With PBEsol, we obtain for Hg3ZnS2Te2 (space group P3m1) a ΔHf of -0.24 eV/atom.
Calculations on MoRu2Al6 (space group Fmmm) with PBEsol yield a ΔHf of -0.44 eV/atom.
With r²SCAN, we obtain for Rh6PdCu (space group C2/m) (C2/m order with 83% unlike pairs) a ΔHf of 0.06 eV/atom.
With LDA, we obtain for Cd4SnTe5 (space group R-3m) a ΔHf of -0.28 eV/atom.
Calculations on Ba2MgMoO6 (space group Fm-3m) with r²SCAN yield a ΔHf of -2.95 eV/atom.
With PBEsol, we obtain for CuGe2 (space group C2/m) a ΔHf of 0.12 eV/atom.
Calculations on Mg2PbSnTe4 (space group P2/m) with r²SCAN yield a ΔHf of -0.66 eV/atom.
With r²SCAN, we obtain for BaZrSnO5 (space group C2/c) a ΔHf of -2.87 eV/atom.
With PBEsol, we obtain for BaSrPt2Ge6 (space group Amm2) a ΔHf of -0.69 eV/atom.
Calculations on InAl4N2As3 (space group R3m) with r²SCAN yield a ΔHf of -0.41 eV/atom.
With r²SCAN, we obtain for FeCoSn4 (space group I422) (remark: doubtful) a ΔHf of 0.13 eV/atom.
With r²SCAN, we obtain for Ni2Pd4Cu3Al3 (space group P3m1) a ΔHf of -0.43 eV/atom.
Calculations on Cu2HgSnTe4 (space group Aem2) with PBEsol yield a ΔHf of -0.11 eV/atom.
With LDA, we obtain for carbon diselenide (CSe2) (space group P-3m1) a ΔHf of 1.32 eV/atom.
With r²SCAN, we obtain for Ge3NbO8 (space group Cmmm) a ΔHf of -1.51 eV/atom.
With r²SCAN, we obtain for α-molybdenum digermanide a ΔHf of -0.14 eV/atom.
Calculations on lanthanum diantimonide (LaSb2) (space group P4/nmm) with r²SCAN (remark: doubtful: it relaxed to a cell whose proportions differ from the given one's by over 8%) yield a ΔHf of -0.89 eV/atom. As measured, LaSb2 (Cmce) has a formation enthalpy of -276 kJ/mol (300 K, direct-reaction isoperibol calorimetry).
Calculations on RhCo2Ru2Al5 (space group P4/mmm) with MACE-MPA-0 (machine-learned potential) yield a ΔHf of -0.72 eV/atom.
Calculations on CaPd5 (space group F-43m) with RPA@r2SCAN (remark: doubtful: it includes the strain energy of another functional's geometry) yield a ΔHf of -0.30 eV/atom.
With PET-OMat-S (machine-learned potential), we obtain for Ir7Pd2 (space group P-62m) a ΔHf of 0.22 eV/atom.
Calculations on Al4P3As (space group R3m) with r²SCAN yield a ΔHf of -0.71 eV/atom.
With SevenNet-l3i5 (machine-learned potential), we obtain for Al2PbZrO6 (space group R3) (R3-ordered, unlike-pair fraction 23%) a ΔHf of -2.52 eV/atom.
Calculations on TiNiCu2 (space group P4/nmm) with HSE06 yield a ΔHf of -0.16 eV/atom.
With PBEsol, we obtain for Rb2Sc2Bi2Se (space group I4/mmm) a ΔHf of -0.89 eV/atom.